DFT results

We ran M11 on chalcopyrite silver indium telluride (biaxially strained by -0.8% in the (100) plane) and found that its computed band gap is 5.05 eV. In experiments on unstrained AgInTe2 (chalcopyrite, I-42d), the band gap is 0.96 eV.

When Nb3Sb (Pm-3n) (at 4 GPa) is calculated with PET-OMAD-S (machine-learned potential), the bulk modulus is 183 GPa.

We ran TM on tetragonal Hf2MoCu (P4/mmm) (with the lattice vectors of Hf2MoPt) and found that its computed band gap is 0.00 eV.

We ran DFT-r2SCAN on orthorhombic palladium diantimonide (Pnnm) and found that its resistivity at 300 K is 18.2 μΩ cm. When PdSb2 (pyrite-type cubic, Pa-3) is measured, the resistivity is 75.9 μΩ cm (single crystal, 300 K, four-probe resistivity).

When tetragonal PdNiGe (P4/nmm) (biaxially strained by +1.5% in the (110) plane) is calculated with DFT-HSE06, the density of states within about 0.2 eV of the Fermi level is 0.137 states/eV per atom, the energy relative to the unstrained cell is 6.080 meV/atom and the mean in-plane stress, positive in tension is 4.721 GPa.

When MnRh2Al3 (P4/mmm) (+0.75% biaxial strain in the (001) plane) is calculated with SevenNet-0 (machine-learned potential) (remark: without LO-TO splitting), the highest zone-center phonon frequency is 366 cm⁻¹.

When rhombohedral lanthanum gallate is calculated with r²SCAN+D3(BJ), the lowest optical phonon at the zone centre (negative if imaginary) is 37.48 cm⁻¹, the mean electronic relative permittivity is 4.641, the long-wavelength refractive index (mean over directions) is 2.154 and the birefringence (extraordinary less ordinary index) is -0.051.

We ran optPBE-vdW on tetragonal LaPdGeC (P4/nmm) and found that its formation energy is -0.44 eV per atom.

We ran PBEsol+D3(BJ) on Cu3AsS4 (P-43m) (at 0.5 GPa) and found that its volume is 17.2 Å³ per atom. Experiment gives Cu3AsS4 (Pmn21) at ambient pressure a volume of 18.37 Å³/atom (diffraction).

We ran evGW0@r²SCAN on monoclinic Sc2InN3 (C2/c) and found that its computed band gap is 2.51 eV.

When Cd2PAt (I-42d) is calculated with rev-vdW-DF2 (remark: doubtful: it includes the strain energy of another functional's geometry), the formation energy is -0.27 eV per atom.

We ran SCAN on TiMnRhSn (F-43m) and found that its volume is 14.7 Å³ per atom.

When In2Ga2AlAs2Sb3 (Cm) is calculated with DFT-PBEsol, the longitudinal speed of sound in a polycrystal is 4.128 km/s, the transverse speed of sound in a polycrystal is 2.315 km/s and the elastic Debye temperature is 251.7 K.

When trigonal Li3LaAs2 (P-3m1) is calculated with DFT-PBEsol (remark: without LO-TO splitting), the highest zone-center phonon frequency is 419 cm⁻¹.

When tetragonal MoPt2Al (P4/mmm) is calculated with SCAN, the density of states within about 0.2 eV of the Fermi level is 0.734 states/eV per atom and the mean Fermi velocity is 4.135 10⁵ m/s.

When rhombohedral SrLa2HfO6 (R3) is calculated with DFT-PBEsol, the hole mass (harmonic mean over directions) is 2.068 m_e, the shear modulus (Hill average) is 48.22 GPa, the Young's modulus (Hill average) is 126.4 GPa, the elastic constant C11 is 225.4 GPa and the elastic constant C12 is 121.8 GPa.

We ran DFT-r2SCAN on LaTi2CoPd (I4mm) and found that its formation energy is -0.32 eV per atom.

We ran vdW-DF-cx on trigonal Zn3SeTe2 (P3m1) and found that its mean electron effective mass is 0.09 electron masses.

We ran CAM-B3LYP on KLi2Sb (Amm2) and found that its computed smallest direct gap is 3.480 eV.

When B1 yttrium nitride (-1.5% strain applied along the [001] axis) is calculated with HISS, the volume is 14.4 Å³ per atom. When unstrained YN (Fm-3m) is measured, the volume is 14.65 Å³/atom (diffraction).

We ran DFT-r2SCAN on orthorhombic Ba2ScO3 (Immm) (under uniaxial strain of +1.5% in the [001] direction, other dimensions fixed) and found that its mean distance to the nearest neighbour is 2.325 Å, its shortest distance from Ba to its first shell of neighbours is 2.774 Å and its longest distance from Ba to its first shell of neighbours is 2.846 Å.

When L10 iron platinum (P4/mmm) (+2% strain applied along the [100] axis) is calculated with DFT-HSE06, the computed band gap is 0.00 eV.

When YMn2Ga2C (P4/mmm) (-2% uniaxial strain along [100]) is calculated with DFT-HSE06 (remark: without LO-TO splitting), the highest zone-center phonon frequency is 584 cm⁻¹.

When B-vanadium pentoxide (C2/c) is calculated with DFT-HSE06, the computed smallest direct gap is 2.828 eV. In experiments on V2O5 (Pmmn), the smallest direct gap is 2.3 eV (powder, diffuse reflectance).

We ran DFT-PBEsol on rhombohedral InGa3Al4Sb8 (R3m) and found that its volume is 29.6 Å³ per atom.

When V2Mo3 (Fmmm) is calculated with MACE-MPA-0 (machine-learned potential), the volume is 14.8 Å³ per atom.

We ran AM05 on tetragonal Nb3Cu2 (I4/mmm) (at a pressure of 4 GPa) and found that its density of states within about 0.2 eV of the Fermi level is 0.613 states/eV per atom.

We ran TPSS on triclinic Hf2TaNb5S12 (P1) (remark: doubtful: it includes the strain energy of another functional's geometry) and found that its formation energy is -1.12 eV per atom.

When Ba3S2Se (P-3m1) is calculated with WC, the volume is 33.1 Å³ per atom.

When trigonal GaAlN2 (P3m1) (biaxially strained by -1.2% in the (10-10) plane) is calculated with DFT-PBEsol, the volume is 10.8 Å³ per atom.

When rhombohedral PdAgC2 (R-3m) is calculated with MACE-MPA-0 (machine-learned potential) (remark: doubtful: it relaxed to a cell whose proportions differ from the given one's by over 8%), the volume is 13.7 Å³ per atom.

When cubic HfNiCuIn (F-43m) is calculated with r²SCAN+rVV10, the formation energy is -0.36 eV per atom.